- LiSn3 [Pm-3m]: r2SCAN+rVV10 Wulff shape elongation 1, flatness of the equilibrium crystal habit 1, Wulff-shape surface energy Σγ_hkl A_hkl/ΣA_hkl 0.498 J/m^2, 5 nm particle formation energy 0.006 eV/atom, sphericity of the Wulff shape 0.97
- BaYFe2O5 [Pmma], (102) surface: DFT-r2SCAN specific surface energy 0.95 J/m^2
- In2AlN3 [Cmc21]: r2SCAN, without spin-orbit coupling, over all directions conduction-band effective mass 0.16 m_e
- Sc2SnO [Pnma]: r2SCAN+rVV10 largest site-resolved magnetic moment 0.16 μ_B, spontaneous magnetization 0.08 T, abs((N_↑ − N_↓)/(N_↑ + N_↓)) at E_F 7 %
- Ti2Ta3Mo4 [P-3m1], (10-13) surface: DFT-r2SCAN work function φ 4.65 eV
- Ca₂₄Mg₇ZnO₃₂ [No. 69]: r2SCAN0 average volume per atom 12.6 Å3/atom
- Mo₂NiP [No. 12]: DFT-r2SCAN modulus of rigidity (G) 100 GPa, Young modulus 267 GPa
- NaBi₃Se₅ [No. 12]: r2SCAN+rVV10 modulus of rigidity (G) 19 GPa, Young modulus 49 GPa
- Gd₂O₂Se [No. 164]: DFT-HSE06 calculated band-gap energy 3.20 eV [measured: band gap = 3.6 eV (powder)]
- G-phase Hf₆Ni₁₆Si₇: DFT-r2SCAN average vacancy-set energy 1.94 eV
- Ca₇W₄O₁₉ [No. 12]: DFT-HSE06 calculated band-gap energy 4.11 eV
- NaPd₆Si₄(10-10) [No. 187]: DFT-r2SCAN specific surface energy 1.21 J/m^2
- Ho2PtGa8 [P4/mmm], (112) surface: DFT-r2SCAN specific surface energy 0.93 J/m^2
- MgZr₂N₃(102) [No. 62]: DFT-r2SCAN work function φ 2.34 eV
- Bi₃ScO₆ [No. 148], Mgᵢ: the study of a defect (r2SCAN, against HSE06's band edges) ΔH_f of the defect at E_F = E_VBM + E_g/2 in its most favorable growth limit 1.69 eV, interstitial formation energy at mid-gap (elemental reference) -2.12 eV
- chalcopyrite InGaAs₂(102): DFT-r2SCAN (remark: on (102), O next to Ga, H to As) r2SCAN E_act for H₂O_ads dissociation 0.94 eV, DFT-r2SCAN reaction barrier for H₂O dissociation starting from the free molecule and clean surface 0.13 eV, E_FS(H₂O dissociation, adjacent fragments, r²SCAN) -0.38 eV, H₂O dissociation TS energy (r2SCAN) 0.127 eV
- CdBeO2 [I-42d]: r2SCAN+rVV10 ΔE_f -2.06 eV/atom
- NaBiTe2 [R-3m]: DFT-r2SCAN Debye average elastic wave velocity (v_m) 1.88 km s⁻¹, fastest elastic wave speed in any crystal direction 3.34 km s⁻¹, minimum sound velocity over all directions 1.46 km s⁻¹, polycrystalline acoustic impedance 18.2 MRayl, Cahill's glass limit of the phonon thermal conductivity at room temperature 0.34 W m⁻¹ K⁻¹
- Zn3MoN4 [Pmn21], face: (1 0 0): a search for surface states (r2SCAN) calculated combined extension of occupied and unoccupied surface states into the gap 0.55 eV, calculated in-gap extent of occupied surface states above the bulk VBM 0.54 eV, calculated band gap narrowing due to unoccupied surface states 0.01 eV
- Co₂Ir₃(0001) [No. 166]: PET-MAD, on structures that it relaxed and DFT didn't (remark: on (0001), nearest to Ir) activation energy for dissociative chemisorption of H₂(g) (ML potential energies and geometries) 0.01 eV, H₂ dissociation TS energy from a machine-learning potential on structures it optimized 0.01 eV
- ThRhSn [No. 189]: DFT (LDA) average volume per atom 21.5 Å3/atom
- Ba2HfTiO6 [P4mm], (310) surface: DFT-r2SCAN specific surface energy 1.35 J/m^2
- Sr₃HgGa₈(SeO₃)₁₆ [No. 1]: HSEsol calculated fundamental gap including spin–orbit effects 3.97 eV, theoretical density 5.03 g/cm^3, decomposition energy ΔE_d (compound minus competing phases) 2 meV/atom
- Ca₂NbO₄Br [No. 57]: DFT-r2SCAN net spin moment 0.00 Bohr magnetons per atom
- CdMoTeO₆ [No. 113]: DD-RSH-CAM with spin-orbit coupling calculated band-gap energy 5.28 eV [measured: band gap = 3.59 eV (tetragonal)]
- ZrTi₂O₆ [No. 136]: DFT-r2SCAN net spin moment 0.00 Bohr magnetons per atom
- Cu2ZnSiTe4 [I-4]: r2SCAN+rVV10 modulus of rigidity (G) 28 GPa, Young modulus 73 GPa
- ZrCo₂Si₂(001) [No. 139], ISPIN = 1: DFT-PBEsol specific surface energy 2.30 J/m^2
- MnFe7 [I4/mmm]: DFT-r2SCAN theoretical density 7.62 g/cm^3, decomposition energy ΔE_d (compound minus competing phases) 60 meV/atom, atomization energy per atom 4.42 eV/atom, Fermi-level density of states 0.66 per eV per atom
- Li₂CdGeS₄ [No. 31]: r2SCAN+rVV10 net spin moment 0.00 Bohr magnetons per atom
- Sr₃ZnV₁₂O₃₂ [No. 8]: DFT-HSE06 average volume per atom 13.8 Å3/atom
- KSbO3 [R-3]: DFT-HSE06 calculated direct gap E_g^dir 4.91 eV, theoretical density 4.49 g/cm^3, decomposition energy ΔE_d (compound minus competing phases) -82 meV/atom